Computed values

[N12-SX] GaAl₂PSb₂ in Imm2, (100) slab, film thickness 8.4 Å: calculated E_gap = 1.55 eV
[r2SCAN] CsNaLaRuO₆ in F-43m: calculated E_gap = 0.00 eV
[PBEsol] Ba2TbNbO6 in I4/m, (100) surface, 5.9 Å film: calculated E_gap = 0.16 eV
[HSE06] Ti₃Ir₂Pd in P4/mmm, (110) slab, film thickness 8.1 Å: calculated E_gap = 0.00 eV
[r2SCAN] CaMoO₄ in I4₁/amd: calculated E_gap = 4.21 eV; vs measured: CaMoO4 (I41/a): band gap = 4.76 eV (single crystal, optical absorption edge)
[HISS] CaZnO2 in Pnma, (001) surface, 16.0 Å film: calculated E_gap = 3.93 eV
[HSE12s] MgCoGa2, (010) film, about 7 Å thick (on the ordered crystal's own axes), with In for the outermost Ga: calculated E_gap = 0.00 eV
[TPSS] YScTa2Ir4P4 in Pm: calculated E_gap = 0.43 eV